Computed values

HSE run on beta-krypton difluoride finished: calculated energy band gap = 4.8 eV
HSE run on Ca2ZnO3 [Cmc21] finished: calculated energy band gap = 4.1 eV
r²SCAN+rVV10 run on orthorhombic AuGaSiO5 [#51] finished: calculated energy band gap = 2.2 eV
HSE run on Bi4B18SeS17 [P-3m1] finished: calculated energy band gap = 0.6 eV
HSE run on tetragonal CaMg4Te5 [#139] finished: calculated energy band gap = 1.2 eV
r²SCAN+rVV10 run on orthorhombic tetraphosphorus pentasulfide [#19] finished: calculated energy band gap = 2.5 eV
HSE run on monoclinic ordered KBa2SrCrZr0.5Ti0.5Ru2O12 [#12] finished: calculated energy band gap = 2.0 eV
r²SCAN+rVV10 run on niobium trisulfide-HP finished: calculated energy band gap = 0.0 eV [measured: band gap = 0.38 eV (type II, Peierls gap 2Δ of the charge-density-wave state)]
r²SCAN run on tetragonal V3P [#86], no spin finished: calculated energy band gap = 0.0 eV
r²SCAN run on GdZrO4 [C2/m] finished: calculated energy band gap = 3.9 eV
HSE run on MnAlOsO6 [P-421m] finished: calculated energy band gap = 1.4 eV
r²SCAN run on trigonal MgGa2O2 [#164] finished: calculated energy band gap = 0.0 eV
HSE run on orthorhombic NdCuMnTe3 [#63] (remark: 4f levels left out) finished: calculated energy band gap = 0.9 eV
r²SCAN run on orthorhombic Al2ZrO5 [#55] finished: calculated energy band gap = 3.6 eV
r²SCAN run on Mn2GaSi [P-31m] finished: calculated energy band gap = 0.0 eV
r²SCAN run on beta-Ga2O3 [C2/m], no spin finished: calculated energy band gap = 3.0 eV [measured: Ga2O3 (beta, monoclinic, C2/m): band gap = 4.6 eV (powder, 300 K, diffuse reflectance)]
G0W0 with spin-orbit coupling run on WTeSe [Cm] finished: calculated energy band gap = 1.1 eV
HSE run on orthorhombic CaOs2O6 [#62] finished: calculated energy band gap = 1.6 eV
r²SCAN run on tetragonal Nb2CrC3 [#139] finished: calculated energy band gap = 0.0 eV
HSE run on tetragonal Li13Mn4(PO4)3P4 [#121] finished: calculated energy band gap = 1.8 eV
r²SCAN run on hexagonal Fe3GaSb2 [#191] finished: calculated energy band gap = 0.0 eV
HSE run on Sr4BiSbTe [I212121] finished: calculated energy band gap = 1.8 eV
r²SCAN+rVV10 run on trigonal Sr4MgAs8O24I2 [#147] finished: calculated energy band gap = 2.8 eV
r²SCAN+rVV10 run on monoclinic AgAsSe3 [#12] finished: calculated energy band gap = 0.3 eV